Computed values

Within PBE+D3(BJ), a 2D form of ordered PtS1.5Te0.5 (remark: doubtful) is found to have an ionization potential of 5.15 eV.
The (010) surface of Mn3S2Se in Immm (9.8 Å film) was studied in DFT-LDA, where its work function Φ equals 4.41 eV.
Within DFT-LDA, ordered In0.5Al0.5N in P3m1 is found to have a calculated E_g of 1.06 eV. When In0.5Al0.5N (alloy, wurtzite, P63mc) is measured, the optical gap is 2.56 eV (film, sputtered on sapphire, degenerate n-type 10^20-10^21 cm-3, Burstein-Moss shifted).
Be3HgS2Se2 in R3m was studied in GGA-PBEsol, where its ΔE_f equals -0.65 eV atom⁻¹.
Within PET-OMat-S (machine-learned potential), zinc-blende cadmium sulphide in F-43m is found to have a mean atomic volume of 26.1 A^3/atom. Experiment gives it a volume of 24.81 Å³/atom (diffraction).
A neutral Te self-interstitial (Te_i) in MoReS2Te2 in Imm2 (24-atom host supercell) was studied in r²SCAN, where its DOS near E_F (about ±0.4 eV) equals 0.315 states/eV per atom.
A 2D form of Hf2ZrS6 was studied in GGA-PBEsol, where its calculated E_g equals 1.09 eV.
Ti at the Mo position (Ti_Mo) in Cr2WMoN4 in P3m1 (substituted fraction x = 1/4) was studied in SevenNet-l3i5 (machine-learned potential), where its substitution energy equals -2.82 eV.
Ga at the Au position (Ga_Au) in Mg3Au in P63/mmc (substituted fraction x = 1/8) was studied in GGA-PBEsol, where its DOS near E_F (about ±0.4 eV) equals 0.273 states/eV per atom.
Within MACE-MPA-0 (machine-learned potential), C49 titanium disilicide(001) surface (t_film = 8.9 Å) is found to have a surface energy per unit area of 1.90 J/m^2.
Li2TaNbO6(11-20) surface in R-3 (t_film = 7.7 Å) was studied in GGA-PBEsol, where its mean NN distance equals 1.920 Å, its film thickness t from the outermost nuclear positions equals 7.326 Å and its shortest interatomic contact equals 1.769 Å.
CoPtSi2(001) surface in P21 (t_film = 4.7 Å) was studied in GGA-PBEsol, where its mean NN distance equals 2.327 Å, its film thickness t from the outermost nuclear positions equals 2.835 Å and its shortest interatomic contact equals 2.291 Å.